Formula, Symmetry, Method, Volume [Å³/atom], experiment
AlCu2Ti, "Fm-3m, no. 225", r2SCAN meta-GGA, 13.4, volume = 13.66 Å³/atom (diffraction)
YCuIn, P-62m, r2SCAN meta-GGA, 20.9, -
I2LaLi3S2, "R-3m, no. 166", r²SCAN+rVV10, 24.6, -
AlNbO7Y2, "Cm, no. 8", r2SCAN meta-GGA, 14.6, -
AgAuBr2, C2/m, vdW-DF-cx, 26.9, -
BeC7N2, I-4m2, r2SCAN meta-GGA, 5.8, -
CoSiV, "Pnma, no. 62", r2SCAN meta-GGA, 11.8, "volume = 12.23 Å³/atom (293 K, diffraction)"
F2Mn, "Fm-3m, no. 225", r²SCAN+U, 11.6, F2Mn (P42/mnm): volume = 13.10 Å³/atom (diffraction)
Cs2FH, "P4/mmm, no. 123", r²SCAN+rVV10, 24.6, -
Cl4S, "P-1, no. 2", r²SCAN+rVV10, 24.5, -
PuB6, Pm-3m, r2SCAN meta-GGA, 9.9, volume = 10.14 Å³/atom (diffraction)
AlTi2W, "Fm-3m, no. 225", r2SCAN meta-GGA, 15.9, -
I3LiLu, "P6322, no. 182", r²SCAN+rVV10, 32.2, -
Na2O3Ti, "P-1, no. 2", r2SCAN meta-GGA, 10.9, -
Ga3Pd2Y, "P6/mmm, no. 191", r2SCAN meta-GGA, 17.3, -
AlInSr, "Pnma, no. 62", DFT (PBE), 27.8, -
BrN3Sr2U, "P-6m2, no. 187", r2SCAN meta-GGA, 21.0, -
SrGaGe, P3m1, DFT (PBEsol), 24.2, -
AlSiS, R-3m, HSE06+D3, 20.6, -
TcCoAlSi, F-43m, DFT (PBEsol), 11.9, -
NaO10SiSrTi2V, "C2, no. 5", r2SCAN meta-GGA, 12.3, -
CaSe4Y2, "I-42d, no. 122", r²SCAN+rVV10, 23.7, -
Bi4HgP2, "C2/m, no. 12", r²SCAN+rVV10, 29.8, -
NaWO3(OH)·H2O, "P21, no. 4", r²SCAN+rVV10, 10.1, -